{"formula": "PtLi2Sb(1 1 0) surface", "sg": "No. 216", "case": "4.5 Å film", "xc": "r2SCAN", "density of states within about 0.2 eV of the Fermi level [states/eV per atom]": 0.372}
{"formula": "sodium bismuth disulfide (NaBiS2)", "sg": "No. 166", "xc": "PBE", "volume [Å³ per atom]": 24}
{"formula": "rhombohedral NaScNCl", "sg": "R3m", "case": "neutral Sc-on-Na antisite defect, 52-atom cell, from the pure elements", "xc": "LDA", "remark": "doubtful: it includes the strain energy of another functional's geometry", "formation energy [eV]": 0.2}
{"formula": "MnP-type platinum monogermanide", "sg": "No. 62", "xc": "MACE-MPA-0 (machine-learned potential)", "volume [Å³ per atom]": 17, "measured": "volume 16.14 Å³/atom (diffraction)"}
{"formula": "delafossite copper indium oxide(11-20) surface", "sg": "No. 166", "case": "5.0 Å film", "xc": "revPBE", "electron affinity [eV]": 3.9}
{"formula": "Al3Ga3P2As4", "sg": "No. 156", "case": "substitutional tin on the gallium site (Sn_{Ga}) (site 1 of 3), 1 in 9", "xc": "MACE-MPA-0 (machine-learned potential)", "substitution energy [eV]": 0.8}
{"formula": "ordered Ta0.5Nb0.5C", "sg": "No. 51", "case": "substitutional tungsten on the niobium site (W_{Nb}), 1 in 8", "xc": "PBEsol", "lattice constant a [Å]": 5.311, "lattice constant b [Å]": 3.080, "lattice constant c [Å]": 5.330, "mean distance from the doped site to its 6 nearest neighbours [Å]": 2.180, "change in volume per atom [%]": -0.510}
{"formula": "InAl2AsSb2", "sg": "P3m1", "case": "(11-20) surface, 4.4 Å film", "xc": "LDA", "remark": "doubtful: it includes the strain energy of another functional's geometry", "surface energy [J/m²]": 0.5}